- monoclinic CoIrNi2Si4 (Pm), biaxial ε∥ = +1.5%, (001) plane: DFT (PBEsol) lattice constant a 5.275 Å, unit-cell edge length b 3.312 Å, lattice parameter c 5.773 Å, theoretical density 7.917 g cm⁻³, mean nearest-neighbour distance 2.304 Å, minimum first-shell coordination distance d_min of Si 2.270 Å
- SrPbZrHfO6 (I-4): DFT (PBEsol) lattice constant a 5.742 Å, lattice parameter c 8.319 Å, theoretical density 7.998 g cm⁻³, mean nearest-neighbour distance 2.182 Å
- CsYCdSe3 (Cmcm), +2% biaxial strain in the (010) plane: DFT (PBE) lattice constant a 4.388 Å, unit-cell edge length b 16.17 Å, lattice parameter c 11.43 Å, theoretical density 4.678 g cm⁻³, mean nearest-neighbour distance 2.876 Å, minimum first-shell coordination distance d_min of Cd 2.635 Å [experimental value: CsYCdSe3 (Cmcm): a = 4.239, b = 15.819, c = 11.064 Å (153 K, diffraction, on the paper's own axes); unstrained CsYCdSe3 (orthorhombic, Cmcm): density 5.114 g/cm³ (153 K, calculated from X-ray cell)]
- trigonal CdO6Zn5 (P3m1): DFT (PBE) lattice constant a 3.331 Å, lattice parameter c 16.36 Å, theoretical density 5.653 g cm⁻³, mean nearest-neighbour distance 2.013 Å, minimum first-shell coordination distance d_min of Zn 1.978 Å, maximum first-shell Zn–neighbour separation r_max 2.023 Å
- hexagonal NiSm8Zn3 (P63mc): DFT (PBE) lattice constant a 10.26 Å, lattice parameter c 7.023 Å
- tetragonal Al2GaP3 (I-4m2): DFT (PBEsol) lattice constant a 3.863 Å, lattice parameter c 16.37 Å, theoretical density 2.945 g cm⁻³, mean nearest-neighbour distance 2.364 Å
- InAlO2 (R3m), at 4.5 GPa: DFT (PBE) lattice constant a 2.893 Å, lattice parameter c 19.43 Å, theoretical density 6.148 g cm⁻³, mean nearest-neighbour distance 2.010 Å, ⟨dNN⟩ (In site, 4-fold coordination) 2.680 Å
- orthorhombic Cl2HNaZn (Pmmm): DFT (PBE) lattice constant a 3.451 Å, unit-cell edge length b 3.591 Å, lattice parameter c 7.108 Å, theoretical density 3.021 g cm⁻³, mean nearest-neighbour distance 2.331 Å, minimum first-shell coordination distance d_min of Zn 1.726 Å
- trigonal AlAs4Ga3 (P3m1): DFT (r2SCAN) lattice constant a 3.998 Å, lattice parameter c 13.18 Å, theoretical density 4.877 g cm⁻³, mean nearest-neighbour distance 2.453 Å
- YReRu2Si2 (Cmmm), -2% uniaxial strain along [100]: DFT (PBE) lattice constant a 5.468 Å, unit-cell edge length b 9.372 Å, lattice parameter c 3.802 Å, theoretical density 9.093 g cm⁻³, mean nearest-neighbour distance 2.562 Å, minimum first-shell coordination distance d_min of Re 2.495 Å
- zinc blende GeSi (F-43m), [111] axis strained uniaxially by +2%: DFT (PBEsol) lattice constant a 5.582 Å, theoretical density 3.847 g cm⁻³, mean nearest-neighbour distance 2.411 Å, minimum first-shell coordination distance d_min of Si 2.411 Å, maximum first-shell Si–neighbour separation r_max 2.436 Å, mean ε_trans -0.325 %
- tetragonal GeHf5N8 (I-4), biaxial ε∥ = -2.25%, (001) plane: DFT (PBE) lattice constant a 7.398 Å, lattice parameter c 7.578 Å, theoretical density 8.624 g cm⁻³, mean nearest-neighbour distance 1.983 Å, minimum first-shell coordination distance d_min of Hf 2.025 Å, maximum first-shell Hf–neighbour separation r_max 2.087 Å
- monoclinic NbO8TiV2 (C2/m): DFT (PBE) lattice constant a 9.348 Å, unit-cell edge length b 5.925 Å, lattice parameter c 4.674 Å, theoretical density 4.756 g cm⁻³, mean nearest-neighbour distance 1.964 Å, cell angle beta (conventional cell) 90.34 degrees
- tetragonal Ba2O6SnTi (P4mm): DFT (PBE) lattice constant a 5.773 Å, lattice parameter c 4.198 Å, theoretical density 6.377 g cm⁻³, mean nearest-neighbour distance 2.156 Å, minimum first-shell coordination distance d_min of Ti 1.814 Å, maximum first-shell Ti–neighbour separation r_max 1.998 Å
- trigonal CuGeSb2Te5 (P3m1), [1-100] axis strained uniaxially by -1.5%: rev-vdW-DF2 lattice constant a 4.152 Å, lattice parameter c 16.75 Å, theoretical density 6.686 g cm⁻³, mean nearest-neighbour distance 2.886 Å, minimum first-shell coordination distance d_min of Ge 2.925 Å, maximum first-shell Ge–neighbour separation r_max 3.000 Å
- monoclinic AsCo3Fe3P2 (Pm): DFT (PBE) lattice constant a 5.823 Å, unit-cell edge length b 3.447 Å, lattice parameter c 5.844 Å, theoretical density 7.814 g cm⁻³, mean nearest-neighbour distance 2.254 Å, cell angle beta (conventional cell) 119.3 degrees